DFT results

We ran PBE on NbC (P-6m2, #187) (on the lattice of WC) and found that its min. optical phonon freq. at Γ (imag. as negative) is 578.1 cm^-1. When Si2CN4 (Aea2, #41) (+3.6% biaxial strain in the (001) plane) is calculated with SCAN, the calculated lowest direct bandgap is 4.774 eV. When Cu3TeS3Cl (R3m, #160) (-0.8% biaxial strain in the (0001) plane) is calculated with SevenNet-0 (machine-learned potential), the volume per atom is 20.3 Å³/atom. Measurements on unstrained Cu3TeS3Cl (R3m) find a volume of 20.34 Å³/atom (293 K, diffraction). We ran PBE+D3(BJ) on a sheet of MgGe2O3 and found that its E_vac − E_VBM is 4.71 eV. When TiMoCo4 (R-3m, #166) is calculated with MACE-MPA-0 (machine-learned potential), the E_form is -0.13 eV/atom. We ran SCAN on ZrW2Mo (P2/m, #10) (remark: doubtful: it includes the strain energy of another functional's geometry) and found that its E_form is 0.10 eV/atom. We ran LDA on MgZn3Se4 (Pm-3m, #221) and found that its polycrystalline shear modulus in the Voigt-Reuss-Hill approximation is 40.63 GPa, its VRH-averaged elastic modulus E is 104.9 GPa, its elastic stiffness c11 is 143.7 GPa, its elastic stiffness c12 is 53.80 GPa, its elastic stiffness c44 is 37.99 GPa and its Poisson's ratio (Voigt–Reuss–Hill average) is 0.291. We ran PBEsol on La2MnCoSi2 (P-4m2) (+2.4% uniaxial strain along [110]) (remark: doubtful) and found that its average lateral strain is -0.623 %. When spinel ZnNi2O4 (spins alternating (001) planes) is calculated with PBE, the mass per unit volume is 5.771 g/cm^3 and the ⟨d_NN⟩ is 1.940 angstrom. We ran PET-OMat-S (machine-learned potential) on TiAlB4 (Pmmm, #47) (remark: without LO-TO splitting) and found that its maximum zone-center phonon frequency (no LO-TO splitting) is 941 cm^-1. When Hf3Nb3Al2C4 (P3m1) is calculated with SevenNet-l3i5 (machine-learned potential), the E_form is -0.71 eV/atom. When MnFeCo3Pt3 (P4mm) is calculated with PBEsol, the electronic DOS in a window of about ±0.2 eV centered on the Fermi energy is 1.018 states/eV per atom, the spin polarization ratio near the Fermi energy is -36.66 % and the highest spin magnetic moment among all atomic sites is 3.345 Bohr magnetons.